DFT results

[GGA-PBE] Fe2CoPt2Ni3 (Pmm2) (remark: doubtful: it includes the strain energy of another functional's geometry): formation energy per atom = -0.13 eV/atom
[MACE-MPA-0 (machine-learned potential)] SnGe2SiO8 (Imm2): bulk modulus = 211 GPa
[r²SCAN] TlGaSSe (#187), ε_[11-20] = +3%, uniaxial (remark: doubtful: the gap is so narrow that the bands may be crossed or inverted): computed Eg^dir = 0.066 eV
[r2SCAN+rVV10+SOC] Ga2AlN3 (#44), ε_[010] = -1%, uniaxial: reciprocal of the direction-averaged inverse hole effective mass = 0.527 m_e, strain energy = 1.080 meV atom⁻¹, uniaxial tensile stress (negative in compression) = -3.165 GPa
[LDA] PdNi3Si4 (Pm), on the lattice of PdNi3Ge4: density of states within about 0.2 eV of the Fermi energy = 0.302 states/eV per atom
[r²SCAN] TiCoPt3Si10 (R3m) (remark: doubtful: it includes the strain energy of another functional's geometry): formation energy per atom = -0.36 eV/atom
[PET-MAD-S 1.6 (machine-learned potential)] 1T-rhodium ditelluride, +2.4% biaxial strain parallel to (0001), zero out-of-plane strain: lowest optical phonon frequency at Γ (imaginary shown as negative) = 103.0 cm⁻¹
[GGA-PBEsol] Fe3Co3Pb2C2 (#47), biaxial ε∥ = +1%, (100) plane: net magnetic moment μ = 0.63 Bohr magnetons per atom
[r²SCAN] Ge5SSe2Te2 (#1): formation energy per atom = -0.10 eV/atom
[GGA-PBE] zinc-blende CdTe (F-43m): crystal density = 5.495 g/cc, mean nearest-neighbour distance = 2.867 angstrom, lattice parameter along the a axis = 6.620 angstrom, mean distance d_avg of the 4 nearest atoms from the Te site = 2.867 angstrom [experiment: density = 5.854 g/cm³ (zincblende), a = 6.481 Å (zincblende, 298 K)]
[GGA-PBEsol] IrCoGe (P63/mmc), at 3 GPa: lattice parameter along the a axis = 4.021 angstrom, c = 5.345 angstrom, crystal density = 14.37 g/cc, mean nearest-neighbour distance = 2.439 angstrom, shortest Co nearest-neighbour distance = 2.322 angstrom, first-shell Co bond distance (max.) = 2.322 angstrom
[r²SCAN] TiMo (#221): DOS at the Fermi level = 1.858 states/eV per atom, mean Fermi velocity ⟨vF⟩ = 4.253 10⁵ m/s
[GGA-PBE] wurtzite gallium arsenide, ε_[0001] = +3.6%, uniaxial (remark: without LO-TO splitting): top zone-centre optical mode = 253 cm⁻¹ [experiment: GaAs (P63mc): highest zone-centre phonon = 267 cm⁻¹ (nanostructure, Raman scattering at room temperature)]
[PET-MAD-S 1.6 (machine-learned potential)] monoclinic HfO2 (P21/c), +1.6% uniaxial strain along [010]: mean atomic volume = 11.6 Å³ per atom [experiment: unstrained HfO2 (P21/c): volume = 11.53 Å³/atom (diffraction)]
[PBE+D3(BJ)] AlBNP (#187), ε_[11-20] = +1%, uniaxial: mean atomic volume = 14.2 Å³ per atom
[GGA-PBE] Mg2Mn2SeTe3 (#156) (remark: not the ground state): crystal density = 5.267 g/cc, mean nearest-neighbour distance = 2.877 angstrom, lattice parameter along the a axis = 4.105 angstrom, c = 13.40 angstrom, mean first-shell distance at the Mg site = 2.976 angstrom
[PBE+D3(BJ)] TiReS2Se2 (P-6m2): density of states within about 0.2 eV of the Fermi energy = 0.682 states/eV per atom, spin polarization near EF = 51.19 %, largest on-site spin moment = 0.328 Bohr magnetons
[GGA-PBE] Pb2RuNbO6 (#87): mean atomic volume = 13.0 Å³ per atom
[GGA-PBEsol] WMoO6 (#4), ε = -2.25% along [010], all other strain components zero (remark: doubtful): reciprocal of the direction-averaged inverse hole effective mass = 1.648 m_e
[PBE0] Mg2TiGeO6 (R3), +1.5% biaxial strain in the (0001) plane: computed Eg^dir = 5.725 eV
[GGA-PBEsol] Sc2InAlN4 (#47), at p = 10 GPa: mean atomic volume = 10.4 Å³ per atom
[GGA-PBEsol] Ta3Nb3C2N4 (#8), at p = 5 GPa: mean atomic volume = 10.4 Å³ per atom
[GGA-PBE] Zr2TiVSi4 (#47): first-shell Ti bond distance (max.) = 2.933 angstrom
[r²SCAN] CdPbSeTe (R3m): reciprocal of the direction-averaged inverse hole effective mass = 0.435 m_e
[GGA-PBE] PbCd2SSe2 (#164), biaxial ε∥ = +2.4%, (0001) plane: lattice parameter along the a axis = 4.204 angstrom, c = 9.873 angstrom, crystal density = 6.836 g/cc, mean nearest-neighbour distance = 2.897 angstrom, shortest S nearest-neighbour distance = 2.846 angstrom, first-shell S bond distance (max.) = 2.846 angstrom
[r²SCAN] LaNiCdSi (Cmmm): mean atomic volume = 20.5 Å³ per atom
[PET-OMAD-S (machine-learned potential)] Ag4Cd2CS2 (#123), at p = 1.5 GPa: mean atomic volume = 16.7 Å³ per atom
[GGA-PBE] NiFe (#12): density of states within about 0.2 eV of the Fermi energy = 0.913 states/eV per atom, mean Fermi velocity ⟨vF⟩ = 2.703 10⁵ m/s, spin polarization near EF = -57.14 %, largest on-site spin moment = 2.534 Bohr magnetons [experiment: NiFe (alloy, Fm-3m): ordered moment = 2.6 μB (for Fe, neutron diffuse scattering)]
[LDA (VWN)] CdCl2-type nickel chloride, biaxial ε∥ = +2%, (0001) plane: largest on-site spin moment = 1.420 Bohr magnetons [experiment: unstrained NiCl2 (CdCl2 type, R-3m): ordered moment = 2.11 μB (for Ni)]
[GGA-PBE] BaPbTi2O6 (#99): crystal density = 6.612 g/cc, mean nearest-neighbour distance = 2.048 angstrom, lattice parameter along the a axis = 3.935 angstrom, c = 8.699 angstrom, mean distance d_avg of the 12 nearest atoms from the Pb site = 2.872 angstrom
[GGA-PBE] TaC (tantalum carbide) (#194): crystal density = 12.14 g/cc, mean nearest-neighbour distance = 2.147 angstrom, lattice parameter along the a axis = 3.718 angstrom, c = 4.410 angstrom, mean distance d_avg of the 4 nearest atoms from the Ta site = 2.161 angstrom [experiment: TaC (NaCl type, Fm-3m): density = 14.5 g/cm³ (X-ray density)]
[LDA] CdMg3SSe3 (#160): low-frequency dielectric constant = 7.7